Computed values

Within DFT-PBE, theta-TaN (space group P-6m2) is found to have a cell volume per atom of 10.9 Å^3/atom. As measured, it has a volume of 10.78 Å³/atom (diffraction).
Within r²SCAN+U, tetragonal Ba2 F6 Fe1 (space group I4/mmm, No. 139) is found to have a cell volume per atom of 15.3 Å^3/atom.
Within r²SCAN+rVV10, Si2NF5 (space group P21) is found to have a cell volume per atom of 13.4 Å^3/atom.
Mg(ClO4)2 (space group P21/c) was studied in DFT-r2SCAN, where its cell volume per atom equals 12.9 Å^3/atom. When it is measured, the volume is 12.82 Å³/atom (296 K, diffraction).